First-principles data

Within r2SCAN meta-GGA, NaScSe2 [P3m1, trigonal] (at the lattice parameters of CuScSe2) is found to have a C44 of -72.99 GPa.
Ge7Sn [P-4m2, tetragonal] was studied in r2SCAN meta-GGA, where its C44 equals 57.17 GPa, its Poisson's ratio ν_H in the Hill approximation equals 0.211, its empirically estimated Vickers hardness equals 7.081 GPa, its longitudinal sound velocity v_l (polycrystalline) equals 4.888 km/s, its polycrystalline shear wave velocity equals 2.957 km/s and its Debye characteristic temperature from elastic data equals 336.1 K.
IrPb4Rh [P4/mmm, tetragonal] was studied in PET-OMat-S (machine-learned potential), where its C44 equals 3.64 GPa, its Poisson's ratio ν_H in the Hill approximation equals 0.452, its longitudinal sound velocity v_l (polycrystalline) equals 2.757 km/s, its polycrystalline shear wave velocity equals 0.816 km/s and its Debye characteristic temperature from elastic data equals 94.49 K.
Within PET-MAD-S 1.6 (machine-learned potential), SnPb5Se5Te [P3m1] is found to have a C44 of 36.11 GPa, a Poisson's ratio ν_H in the Hill approximation of 0.292, a longitudinal sound velocity v_l (polycrystalline) of 3.127 km/s, a polycrystalline shear wave velocity of 1.696 km/s and a Debye characteristic temperature from elastic data of 181.0 K.
Within DFT (PBEsol), AlFe2Zn [I4/mmm, tetragonal] (ferromagnetic configuration) is found to have a C44 of 93.29 GPa and a largest local magnetic moment (spin contribution) of 2.227 Bohr magnetons.
HgSe [R3m, rhombohedral] (at the lattice parameters of CdSe) was studied in r2SCAN meta-GGA, where its C44 equals 10.39 GPa, its Poisson's ratio ν_H in the Hill approximation equals 0.398, its longitudinal sound velocity v_l (polycrystalline) equals 3.023 km/s, its polycrystalline shear wave velocity equals 1.244 km/s and its Debye characteristic temperature from elastic data equals 136.5 K. In the lab, unstrained HgSe (F-43m) shows a Poisson's ratio of 0.361 (isotropic average of measured elastic constants). In the lab, unstrained HgSe (zinc blende, F-43m) shows a Debye temperature of 152 K (from elastic constants).
Al2Fe2PtRhTi2 [P-4m2, tetragonal] was studied in PET-OMat-S (machine-learned potential), where its C44 equals 104.6 GPa, its Poisson's ratio ν_H in the Hill approximation equals 0.306, its longitudinal sound velocity v_l (polycrystalline) equals 5.923 km/s, its polycrystalline shear wave velocity equals 3.129 km/s and its Debye characteristic temperature from elastic data equals 437.1 K.
Within EAM (force field), Co4MoTa [P-3m1, trigonal] is found to have a C44 of 47.99 GPa, a Poisson's ratio ν_H in the Hill approximation of 0.347, a longitudinal sound velocity v_l (polycrystalline) of 4.922 km/s, a polycrystalline shear wave velocity of 2.380 km/s and a Debye characteristic temperature from elastic data of 338.6 K.
Al3Y3AgCuHg [P-6] was studied in PET-MAD-S 1.6 (machine-learned potential), where its C44 equals 59.67 GPa, its Poisson's ratio ν_H in the Hill approximation equals 0.270, its longitudinal sound velocity v_l (polycrystalline) equals 4.507 km/s, its polycrystalline shear wave velocity equals 2.532 km/s and its Debye characteristic temperature from elastic data equals 303.7 K.
Within PET-MAD-S 1.6 (machine-learned potential), Hf3CdC2 [P63/mmc] is found to have a C44 of 49.47 GPa, a Poisson's ratio ν_H in the Hill approximation of 0.270, a longitudinal sound velocity v_l (polycrystalline) of 4.539 km/s, a polycrystalline shear wave velocity of 2.549 km/s and a Debye characteristic temperature from elastic data of 336.8 K.
Hf5Pd2 [I4/mmm, tetragonal] was studied in PET-OMat-S (machine-learned potential), where its C44 equals 66.28 GPa, its Poisson's ratio ν_H in the Hill approximation equals 0.316, its longitudinal sound velocity v_l (polycrystalline) equals 3.612 km/s, its polycrystalline shear wave velocity equals 1.872 km/s and its Debye characteristic temperature from elastic data equals 228.7 K.
CoPdSi [P4/nmm, tetragonal] was studied in MACE-MPA-0 (machine-learned potential), where its C44 equals 40.24 GPa, its Poisson's ratio ν_H in the Hill approximation equals 0.344, its longitudinal sound velocity v_l (polycrystalline) equals 5.548 km/s, its polycrystalline shear wave velocity equals 2.702 km/s and its Debye characteristic temperature from elastic data equals 377.4 K.
Within MACE-MPA-0 (machine-learned potential), Co4GaNi3 [P4/mmm, tetragonal] is found to have a C44 of 115.7 GPa, a Poisson's ratio ν_H in the Hill approximation of 0.305, a longitudinal sound velocity v_l (polycrystalline) of 5.844 km/s, a polycrystalline shear wave velocity of 3.097 km/s and a Debye characteristic temperature from elastic data of 459.6 K.
Within MACE-MPA-0 (machine-learned potential), As2AuK5 [R-3m, rhombohedral] is found to have a C44 of 3.72 GPa, a Poisson's ratio ν_H in the Hill approximation of 0.327, a longitudinal sound velocity v_l (polycrystalline) of 2.786 km/s, a polycrystalline shear wave velocity of 1.411 km/s and a Debye characteristic temperature from elastic data of 148.0 K.
Within SevenNet-0 (machine-learned potential), Re3Fe7Ni2Pd2 [P4mm] (remark: doubtful: it relaxed to a cell whose proportions differ from the given one's by over 8%) is found to have a C44 of 81.67 GPa, a Poisson's ratio ν_H in the Hill approximation of 0.389, a longitudinal sound velocity v_l (polycrystalline) of 4.776 km/s, a polycrystalline shear wave velocity of 2.036 km/s and a Debye characteristic temperature from elastic data of 292.2 K.
Ga2AlB2Sb5 [R3m] was studied in PET-MAD-S 1.6 (machine-learned potential), where its C44 equals 35.55 GPa, its Poisson's ratio ν_H in the Hill approximation equals 0.242, its empirically estimated Vickers hardness equals 5.953 GPa, its longitudinal sound velocity v_l (polycrystalline) equals 4.627 km/s, its polycrystalline shear wave velocity equals 2.699 km/s and its Debye characteristic temperature from elastic data equals 307.1 K.
Within PET-OMat-S (machine-learned potential), Ir5GaAl4 [P4/mmm] is found to have a C44 of 112.6 GPa, a Poisson's ratio ν_H in the Hill approximation of 0.326, a longitudinal sound velocity v_l (polycrystalline) of 4.992 km/s, a polycrystalline shear wave velocity of 2.536 km/s and a Debye characteristic temperature from elastic data of 352.6 K.
Within PET-OMAD-S (machine-learned potential), Au4CaIn2 [I4/mmm, tetragonal] is found to have a C44 of 12.80 GPa, a Poisson's ratio ν_H in the Hill approximation of 0.389, a longitudinal sound velocity v_l (polycrystalline) of 3.123 km/s, a polycrystalline shear wave velocity of 1.334 km/s and a Debye characteristic temperature from elastic data of 164.9 K.
AlCaGaPt2 [P4/nmm, tetragonal] was studied in PET-MAD-S 1.6 (machine-learned potential), where its C44 equals 37.35 GPa, its Poisson's ratio ν_H in the Hill approximation equals 0.369, its longitudinal sound velocity v_l (polycrystalline) equals 3.833 km/s, its polycrystalline shear wave velocity equals 1.745 km/s and its Debye characteristic temperature from elastic data equals 220.9 K.
AlCu2GaO4 [P-3m1, trigonal] was studied in SevenNet-l3i5 (machine-learned potential), where its C44 equals 32.47 GPa, its Poisson's ratio ν_H in the Hill approximation equals 0.327, its longitudinal sound velocity v_l (polycrystalline) equals 6.707 km/s, its polycrystalline shear wave velocity equals 3.399 km/s and its Debye characteristic temperature from elastic data equals 513.6 K.
Au3BaNi2 [P6/mmm, hexagonal] was studied in HSE06 hybrid DFT, where its C44 equals 51.01 GPa, its Poisson's ratio ν_H in the Hill approximation equals 0.318, its longitudinal sound velocity v_l (polycrystalline) equals 3.599 km/s, its polycrystalline shear wave velocity equals 1.861 km/s and its Debye characteristic temperature from elastic data equals 231.9 K.
Within PET-OMat-S (machine-learned potential), Ta5V2 [R-3m, rhombohedral] is found to have a C44 of 33.01 GPa, a Poisson's ratio ν_H in the Hill approximation of 0.418, a longitudinal sound velocity v_l (polycrystalline) of 3.970 km/s, a polycrystalline shear wave velocity of 1.492 km/s and a Debye characteristic temperature from elastic data of 196.1 K.
Zr3PtNiMnAl3 [P-6] was studied in MACE-MPA-0 (machine-learned potential), where its C44 equals 83.14 GPa, its Poisson's ratio ν_H in the Hill approximation equals 0.331, its longitudinal sound velocity v_l (polycrystalline) equals 5.189 km/s, its polycrystalline shear wave velocity equals 2.607 km/s and its Debye characteristic temperature from elastic data equals 340.6 K.
Within PET-OMat-S (machine-learned potential), SbV2 [I4/mmm, tetragonal] is found to have a C44 of 63.29 GPa, a Poisson's ratio ν_H in the Hill approximation of 0.321, a longitudinal sound velocity v_l (polycrystalline) of 5.397 km/s, a polycrystalline shear wave velocity of 2.773 km/s and a Debye characteristic temperature from elastic data of 367.4 K.